Calculated properties

PBE predicts that KTiPBr in R3m has an electronic density of states near the Fermi level (within about 0.2 eV) of 0.497 states/eV per atom, a mean Fermi velocity ⟨vF⟩ of 0.936 10⁵ m/s, a spin polarization around the Fermi energy of 95.65 % and a largest single-site spin moment (m_max) of 0.757 μ_B.
PBEsol predicts that Bi2MnFeO6 in R3 (+3% biaxial strain in the (0001) plane) has a volume per atom of 11.9 Å³/atom.
PBE gives Mg4STe3 in P-4m2 (remark: without LO-TO splitting) a highest optical phonon frequency at Γ of 306 cm⁻¹.
PBE+U gives RbCuVF5 in Imma a volume per atom of 16.3 Å³/atom.
HSE06@PBE gives LaNbO4 in P2_1/c a theoretical VBM–CBM gap of 4.00 eV. In experiments on LaNbO4 (C2/c), the optical gap is 4.35 eV (from a fit that allows for excitons, at an unstated temperature, by diffuse reflectance, on a powder).
PBEsol gives MgZn2Se3 in P3m1 a mh* (harmonic average over directions) of 0.282 mₑ, a G_Hill of 22.28 GPa, an isotropic Young's modulus in the Voigt–Reuss–Hill (VRH) scheme of 59.27 GPa, an elastic constant C11 of 94.53 GPa and an elastic constant C12 of 42.13 GPa.
PBE predicts that MnCoNi6 in Pmm2 has an electronic density of states near the Fermi level (within about 0.2 eV) of 1.167 states/eV per atom, a spin polarization around the Fermi energy of -54.84 % and a largest single-site spin moment (m_max) of 2.952 μ_B.
PBE gives Ni3Cu in I4/mmm an electronic density of states near the Fermi level (within about 0.2 eV) of 1.247 states/eV per atom, a mean Fermi velocity ⟨vF⟩ of 2.112 10⁵ m/s, a spin polarization around the Fermi energy of -68.40 % and a largest single-site spin moment (m_max) of 0.557 μ_B.
PBE gives CuCo in P3m1 (on the lattice of RhCo) an electronic density of states near the Fermi level (within about 0.2 eV) of 0.609 states/eV per atom, a mean Fermi velocity ⟨vF⟩ of 4.357 10⁵ m/s, a spin polarization around the Fermi energy of -46.27 %, a largest single-site spin moment (m_max) of 1.723 μ_B, a polarization-averaged intraband plasma energy of 6.120 eV and an unscreened plasma energy in the basal plane of 6.433 eV.
PBE predicts that ZrHfO4 in P-4m2 has an electron effective mass of 0.88 mₑ.
HSE06 predicts that zinc-blende CdS has a theoretical VBM–CBM gap of 1.73 eV. Measurements on it find a band gap of 2.42 eV (sphalerite, 298 K).
PBEsol gives GeCO4 in P2 an electron effective mass of 0.62 mₑ.
vdW-DF2 gives CuBr2 in P-3m1 a theoretical VBM–CBM gap of 0.00 eV.
AM05 gives Ru in Fm-3m an electronic density of states near the Fermi level (within about 0.2 eV) of 1.031 states/eV per atom and a mean Fermi velocity ⟨vF⟩ of 7.014 10⁵ m/s.
PBEsol gives B1 MgSe (+1.2% biaxial strain in the (111) plane) a volume per atom of 20.5 Å³/atom.
PBE+D3 predicts that Al2AsSbO8 in P222 (remark: doubtful: it includes the strain energy of another functional's geometry) has an E_f of -1.51 eV per atom.
PBEsol gives ScGaAl2N4 in Pm (remark: without LO-TO splitting) a highest optical phonon frequency at Γ of 713 cm⁻¹.
HSE06 gives CePbAl2O6 in R32 a theoretical direct gap Eg,dir of 1.265 eV.
MACE-MPA-0 (machine-learned potential) gives a 2D form of WO2 an average in-plane Young's modulus of the sheet of 69.98 N/m.
PET-OMat-S (machine-learned potential) predicts that TiMo6Al in Pm-3 (+3% uniaxial strain along [111]) has a volume per atom of 15.8 Å³/atom.
SevenNet-0 (machine-learned potential) predicts that InAgO in C2/m has an E_f of -0.43 eV per atom.
PBE+U predicts that Eu2Fe15Ga2B3 in R-3m has a largest single-site spin moment (m_max) of 6.730 μ_B.
PBE gives Pb5S2Se2Te in Amm2 a theoretical VBM–CBM gap of 0.25 eV.
PBEsol predicts that anatase HfO2 has an electron effective mass of 0.59 mₑ.